Within r2SCAN, MnSiN2 [Pna21] (-1% biaxial strain in the (010) plane) is found to have a unit cell dimension a of 5.184 Å, a lattice parameter b of 6.506 Å, a lattice parameter c of 5.024 Å, a density of 4.353 g cm⁻³, an avg. NN distance r_NN of 1.824 Å and a min. N–1NN distance of 1.731 Å. When MnSiN2 (orthorhombic wurtzite-derived (beta-NaFeO2 type), Pna21) is measured, a = 5.266, b = 6.519, c = 5.073 Å (295 K, Pna21 setting, synchrotron powder XRD, on the paper's own axes). When unstrained MnSiN2 (β-NaFeO2 type, Pna21) is measured, the density is 4.22 g/cm³ (directly measured, not X-ray).